## CaLaAgSeTe2 (space group Cmcm)
LDA results
hole effective mass (harmonic mean over directions): 0.482 m_0

## Ga2Se2Te (space group Immm)
GGA-PBEsol results
remark: without LO-TO splitting
highest phonon wavenumber at q = 0 (without LO–TO splitting): 218 cm^-1

## ordered GaP0.25As0.5Sb0.25 (space group P-4m2)
GGA-PBEsol results
cell volume per atom: 23 Å^3/atom

## AgCuAsO4 (space group I-4)
r2SCAN-L results
remark: doubtful: the gap is so narrow that the bands may be inverted
hole effective mass (harmonic mean over directions): 1.356 m_0

## ScAs3S6 (space group R3m)
r2SCAN+D3(BJ) results
mass per unit volume: 3.766 g/cm³
mean NN distance: 2.515 Å
a-axis length: 3.628 Å
c-axis length: 53.62 Å
mean first-shell distance ⟨R⟩ for the S site: 2.584 Å

## In4NPAs2 (space group R3m), +2% [1-100] uniaxial strain
HISS results
cell volume per atom: 24 Å^3/atom

## AuSiAs (space group R3m)
GGA-PBEsol results
remark: doubtful
orientationally averaged electronic relative permittivity εr,∞: 13.61
n_avg (long-wavelength limit, mean over directions): 3.689

## Cu4InSn (space group F-43m)
PET-MAD-S 1.6 (machine-learned potential) results
aggregate compressional wave velocity VP: 3.889 km s⁻¹
shear sound speed (polycrystalline): 1.829 km s⁻¹
Debye characteristic temperature from elastic data: 248.8 K

## CaWSeO3 (space group P1)
PET-OMAD-S (machine-learned potential) results
cell volume per atom: 17 Å^3/atom

## LiInS2 (space group R3m)
HSE results
computed Eg^dir: 1.787 eV
observed: LiInS2 (Pna21): band gap 3.56 eV (295 K, optical transmittance)

## ordered PbSe0.8Te0.2 (space group R-3m)
OFR2 results
remark: doubtful
electron effective mass: 0.15 m_0

## Mo6SnPt (space group Pm-3)
GGA-PBEsol results
shear sound speed (polycrystalline): 3.080 km s⁻¹
Debye characteristic temperature from elastic data: 409.7 K